Computed values

r2SCAN+D3(BJ) run on HfAl₈ [#139] finished: near-Fermi-level density of states (DOS, window half-width ≈ 0.2 eV) = 0.421 states/eV per atom
SCAN run on L12 TiPd₃, under biaxial strain of -3% in the (111) plane finished: near-Fermi-level density of states (DOS, window half-width ≈ 0.2 eV) = 0.382 states/eV per atom, mean Fermi velocity ⟨v_F⟩ = 2.626 10⁵ m/s, elastic strain energy = 38.03 meV per atom, average in-plane stress (σ_xx + σ_yy)/2 (tensile > 0) = -15.15 GPa
DFT-HSE06 run on HgCu₅ [#189] finished: near-Fermi-level density of states (DOS, window half-width ≈ 0.2 eV) = 0.225 states/eV per atom
r2SCAN+D4 run on AgCu₂AsSe₄ [#121] finished: near-Fermi-level density of states (DOS, window half-width ≈ 0.2 eV) = 0.073 states/eV per atom
SCAN+rVV10 run on GaSb₄P₂As₃ [#160] finished: near-Fermi-level density of states (DOS, window half-width ≈ 0.2 eV) = 0.130 states/eV per atom
DFT-r2SCAN run on SrCu₂O₃ [#65], +3% uniaxial deformation along [001], cell otherwise fixed finished: near-Fermi-level density of states (DOS, window half-width ≈ 0.2 eV) = 0.309 states/eV per atom, elastic strain energy = 3.502 meV per atom, uniaxial stress (+ tensile, − compressive) = 3.105 GPa
DFT-PBEsol run on Co [#229] finished: near-Fermi-level density of states (DOS, window half-width ≈ 0.2 eV) = 1.483 states/eV per atom, mean Fermi velocity ⟨v_F⟩ = 3.213 10⁵ m/s, near-E_F spin polarization = -80.03 %, maximum local spin moment = 1.778 Bohr magnetons, relative total energy (Pm3̄n phase taken as zero) = 2.89 meV per atom [experimental value: Co (Im-3m): ordered moment 1.7 μB (film, for Co)]
DFT-PBEsol run on CuCoGe [#189] finished: near-Fermi-level density of states (DOS, window half-width ≈ 0.2 eV) = 0.427 states/eV per atom, Voigt–Reuss–Hill shear modulus = 45.35 GPa, aggregate Young's modulus Y (VRH) = 124.8 GPa, c11 = 269.7 GPa, c12 = 130.0 GPa, c13 = 165.0 GPa
DFT (LDA) run on WAg [#221], P = 3 GPa finished: near-Fermi-level density of states (DOS, window half-width ≈ 0.2 eV) = 1.207 states/eV per atom, mean Fermi velocity ⟨v_F⟩ = 3.807 10⁵ m/s
DFT-PBEsol run on TaIr₃ [#139] finished: near-Fermi-level density of states (DOS, window half-width ≈ 0.2 eV) = 0.547 states/eV per atom, Voigt–Reuss–Hill shear modulus = 213.1 GPa, aggregate Young's modulus Y (VRH) = 531.8 GPa, relative total energy (Pm3̄m phase taken as zero) = 73.96 meV per atom, polycrystalline Poisson's ratio ν (Hill average) = 0.248, polycrystalline longitudinal elastic wave velocity v_l = 5.449 km s⁻¹
DFT (LDA) run on Ti₂Cu₃ [#139] finished: near-Fermi-level density of states (DOS, window half-width ≈ 0.2 eV) = 1.094 states/eV per atom, maximum local spin moment = 0.000 Bohr magnetons
optB88-vdW run on FeRu₅Si₄ [#123] (remark: not the ground state; doubtful) finished: near-Fermi-level density of states (DOS, window half-width ≈ 0.2 eV) = 0.417 states/eV per atom
BEEF-vdW run on Gd₄BiSbS₄ [#123] finished: near-Fermi-level density of states (DOS, window half-width ≈ 0.2 eV) = 0.615 states/eV per atom, near-E_F spin polarization = 1.94 %, maximum local spin moment = 6.737 Bohr magnetons
DFT-HSE06 run on HfFe₄Zr [#216], -1% [001] uniaxial strain finished: near-Fermi-level density of states (DOS, window half-width ≈ 0.2 eV) = 0.381 states/eV per atom, near-E_F spin polarization = 20.32 %, maximum local spin moment = 2.756 Bohr magnetons
r2SCAN+D3(BJ) run on TiBrI₂ [#40], +2% [010] uniaxial strain finished: near-Fermi-level density of states (DOS, window half-width ≈ 0.2 eV) = 0.597 states/eV per atom, near-E_F spin polarization = 99.80 %, maximum local spin moment = 0.927 Bohr magnetons, elastic strain energy = 0.819 meV per atom, uniaxial stress (+ tensile, − compressive) = 0.347 GPa
DFT-HSE06 run on Hf₂PbC [#194] finished: near-Fermi-level density of states (DOS, window half-width ≈ 0.2 eV) = 0.278 states/eV per atom
DFT-r2SCAN run on Mg₃ScTe₄ [#65] finished: near-Fermi-level density of states (DOS, window half-width ≈ 0.2 eV) = 0.532 states/eV per atom
DFT-r2SCAN run on Nb3Co2NiSi3 [P3m1], +1% uniaxial strain along [0001] finished: near-Fermi-level density of states (DOS, window half-width ≈ 0.2 eV) = 0.339 states/eV per atom, elastic strain energy = 0.736 meV per atom, uniaxial stress (+ tensile, − compressive) = 1.859 GPa
DFT-r2SCAN run on CaPt₂GaPb [#129] finished: near-Fermi-level density of states (DOS, window half-width ≈ 0.2 eV) = 0.480 states/eV per atom
r2SCAN+SOC run on TaGeSe₂ [#194] finished: near-Fermi-level density of states (DOS, window half-width ≈ 0.2 eV) = 0.384 states/eV per atom
r2SCAN+D3(BJ) run on VReSe₄ [#8], P = 2 GPa finished: near-Fermi-level density of states (DOS, window half-width ≈ 0.2 eV) = 0.321 states/eV per atom
DFT-PBEsol run on purple plague (AuAl₂), -2% [110] uniaxial strain finished: near-Fermi-level density of states (DOS, window half-width ≈ 0.2 eV) = 0.303 states/eV per atom, mean Fermi velocity ⟨v_F⟩ = 10.73 10⁵ m/s, elastic strain energy = 2.090 meV per atom, uniaxial stress (+ tensile, − compressive) = -1.949 GPa
DFT-HSE06 run on Sc₃Sn [#221], same cell size and shape as Ti₃Sn finished: near-Fermi-level density of states (DOS, window half-width ≈ 0.2 eV) = 0.891 states/eV per atom, mean Fermi velocity ⟨v_F⟩ = 4.112 10⁵ m/s
DFT-r2SCAN run on V₂Cr₃Ru [#166], same cell size and shape as Ta₂Cr₃Ru finished: near-Fermi-level density of states (DOS, window half-width ≈ 0.2 eV) = 1.229 states/eV per atom, near-E_F spin polarization = 23.77 %, maximum local spin moment = 1.345 Bohr magnetons